Calculated properties

Crystal  Space group  System  observed  Method  Remark  Result
InGaS$_{2}$  R3m  -  -  HSE06@PBE  -  computed E$_{g}$ (direct) 1.626 eV
Ga$_{5}$AlP$_{4}$As$_{2}$  Cm  -  -  DFT (PBEsol)  doubtful  electron effective mass m* 0.13 m_e
HfZrN$_{2}$  P$\bar{6}$m2  -  -  DFT (PBE)  doubtful  mean Fermi speed 4.740 10⁵ m/s
Hf3Nb3Al2C4  P3m1  at 8 GPa  -  SevenNet-0 (machine-learned potential)  -  cell volume per atom 14.0 Å^3/atom
SrLaGaO$_{4}$  I4mm  (100) in-plane biaxial strain of -0.5%  unstrained SrLaGaO4 (tetragonal, I4/mmm): electronic permittivity = 4.54 (along a, infrared reflectance)  DFT (PBEsol)  -  lowest optical-branch frequency at the BZ center (negative for an imaginary mode) 93.15 1/cm; mean high-frequency relative permittivity 4.488
ScGa$_{2}$Al$_{3}$N$_{6}$  Cm  -  -  DFT (PBEsol)  -  computed bandgap energy 3.13 eV
SnSi$_{5}$  P3m1  -  -  DFT (PBE)  -  C$_{44}$ 44.45 GPa
InGa$_{4}$YN$_{6}$  Cm  -  -  PET-OMAD-S (machine-learned potential)  without LO-TO splitting  top zone-centre optical mode 693 1/cm
wurtzite ZnSe  P63mc  -  ZnSe (F-43m): longitudinal speed of sound = 4.58 km/s, transverse speed of sound = 2.46 km/s, Debye temperature = 276 K (calorimetric, T→0 limit from published cryogenic heat capacities); ZnSe (sphalerite, F-43m): Poisson's ratio = 0.28 (CVD material)  DFT (PBE)  -  C$_{33}$ 110.3 GPa; C$_{44}$ 22.32 GPa; Poisson's ratio ν$_{H}$ in the Hill approximation 0.297; polycrystalline longitudinal sound velocity 4.269 km s⁻¹; transverse sound velocity v$_{t}$ of the polycrystalline aggregate 2.292 km s⁻¹; Debye temperature derived from elastic moduli 264.8 K
ScInN$_{2}$  P4/mmm  -  -  DFT (PBEsol)  -  cell volume per atom 11.9 Å^3/atom
Nb$_{3}$AsP$_{2}$  C2  biaxially strained by +2.4% in the (100) plane, cell otherwise fixed  -  DFT (r2SCAN)  -  computed bandgap energy 0.00 eV
C15 CaAl$_{2}$  -  -  volume = 21.49 Å³/atom (diffraction)  DFT (r2SCAN)  -  cell volume per atom 21.2 Å^3/atom